First-principles data

ZrOsAs (space group P-62m), (10-10) surface, 5.7 Å film | hybrid DFT (HSE06) | DOS near EF (about ±0.2 eV): 0.466 states/eV per atom
Ba2La2CoTe2O12 (space group R-3), neutral Co-on-La antisite, 38-atom cell, from the pure elements | DFT (r2SCAN) | formation enthalpy: 9.36 eV
Ga6P2AsSb3 (space group P3m1), Se substituting for Sb (site 2 of 3), 1 in 9 | TPSS (remark: doubtful: it includes the strain energy of another functional's geometry) | substitution energy: -0.47 eV
NbMo2Al12 (space group Cm) | DFT-PBEsol | DOS near EF (about ±0.4 eV): 0.432 states/eV per atom | enthalpy of mixing ΔH_mix from the Cm end members MoAl4 and NbAl4: 17.33 meV atom⁻¹
Ca3Mg2In2 (space group Immm) | mBEEF | DOS near EF (about ±0.2 eV): 0.450 states/eV per atom
Hf3CuGa3 (space group C2/m), substitutional Zr on the Hf site (9-fold site), 1 out of 18 | hybrid DFT (HSE06) | substitution energy: -0.26 eV
Cs2CuAuCl6 (space group I4/mmm) | DFT-PBEsol | directional harmonic mean hole mass ⟨1/mh*⟩⁻¹: 0.299 m0 | Voigt–Reuss–Hill shear modulus: 9.27 GPa | aggregate Young's modulus Y (VRH): 23.55 GPa | elastic constant C11: 34.16 GPa | elastic constant C12: 13.08 GPa
Ga2TeSe (space group P63mc), sheet, 2 layers | evGW0@r2SCAN | calculated band gap: 2.31 eV [lab value: GaTe0.5Se0.5 (alloy, monoclinic, C2/m): band gap 1.8 eV (nanostructure, photoluminescence)]
Hf2Co5B4 (space group Fmmm) | rMS-RPBEl | DOS near EF (about ±0.4 eV): 0.470 states/eV per atom
CuTiO3 (space group P-1), neutral vacancy on the Ti sublattice, vs. pure elements, 30 atoms/cell | DFT-PBEsol (remark: doubtful) | formation enthalpy: 10.81 eV
In3S4 (space group P-1), neutral B interstitial, 35-atom cell, In-rich | DFT-PBEsol | formation enthalpy: 1.69 eV
CoPt3 (space group R-3m) | MACE-MPA-0 (machine-learned potential) | V/N: 14.8 A^3/atom [lab value: CoPt3 (Pm-3m): volume 14.06 Å³/atom (diffraction)]
BaIrGa6 (space group P4/mmm), substitutional La on the Ba site, 1 out of 4 | HSE03 | DOS near EF (about ±0.4 eV): 0.320 states/eV per atom
TiSi2C3 (space group Cm), substitutional Al on the Si site (site 1 of 4), 1 out of 16 | r2SCAN+D3(BJ) (remark: doubtful: the cell isn't fully relaxed) | calculated largest eigenvalue gap in the neighborhood of the Fermi level: 1.319 eV | calculated energy gap between occupied and unoccupied states: 0.270 eV
HfTaNb4N6 (space group P-6m2), substitutional C on the N site (next to 3 Nb and 3 Ta), 1 out of 24 | r2SCAN+SOC | DOS near EF (about ±0.4 eV): 0.260 states/eV per atom
ordered Ge3.5Si3.5C (space group P1), substitutional O on the C site (next to 4 Si), 1 out of 4 | B3LYP (remark: doubtful) | calculated largest eigenvalue gap in the neighborhood of the Fermi level: 0.361 eV | calculated energy gap between occupied and unoccupied states: 0.361 eV
BAl4PSb4 (space group Cm) | DFT-PBEsol | V/N: 25.2 A^3/atom
Zr4NbN4 (space group I4/m), (100) facet, 14.1 Å thin film | vdW-DF3-opt1 | calculated band gap: 0.00 eV
BaCuMnSe3 (space group Cmcm), (110) surface, 3.8 Å film | hybrid DFT (HSE06) | magnetization M: 0.67 Bohr magnetons per atom
Cu2Al4AsPSe4 (space group C222) | optB88-vdW (remark: doubtful: it includes the strain energy of another functional's geometry) | ΔHf: -0.67 eV atom⁻¹
HfWN2 (space group P-6), substitutional Mo on the W site (3-fold site), 16.7% Mo-doped | LAK | DOS near EF (about ±0.4 eV): 0.142 states/eV per atom
Nb5Ga2Sb (space group I4/mcm), neutral C interstitial, calculated in a cell of 32 atoms | r2SCAN+SOC | DOS near EF (about ±0.4 eV): 0.355 states/eV per atom
Mg2ZnHgSSe3 (space group Pm) | MACE-MPA-0 (machine-learned potential) | V/N: 26.2 A^3/atom
LiAgSO4 (space group I-4) | MS0 (remark: doubtful) | directional harmonic mean hole mass ⟨1/mh*⟩⁻¹: 8.086 m0
alpha-FeSO4 | PBEsol+DMFT | largest persistent d-electron local moment in the paramagnet: 3.867 μ_B | largest instantaneous d-shell magnetic moment: 3.885 μ_B
Cr2Co (space group I4/mmm), (001) surface, 11.1 Å film | hybrid DFT (HSE06) | DOS near EF (about ±0.2 eV): 0.463 states/eV per atom
Sc3AuIn2 (space group P4/mmm), (110) facet, 9.4 Å thin film | DFT-PBEsol | workfunction: 3.85 eV
YZrAs (space group I4/mmm), neutral Y self-interstitial, calculated in a cell of 30 atoms | DFT (LDA) | DOS near EF (about ±0.4 eV): 0.759 states/eV per atom
Ga5Al3TeSe7 (space group P3m1) | DFT (LDA) | ΔHf: -0.55 eV atom⁻¹
Ir6Al2B, (111) slab, approximately 9 Å thick, indexed in the unit cell of the ordered structure | HSEsol | DOS near EF (about ±0.2 eV): 0.574 states/eV per atom
La2NiAl4Ge2 (space group I4/mmm), (100) facet, 4.2 Å thin film | hybrid DFT (HSE06) | workfunction: 3.72 eV
Sc3PtZn3Si2 (space group P-62m), (10-10) facet, 16.9 Å thin film | HSE12s | DOS near EF (about ±0.2 eV): 0.271 states/eV per atom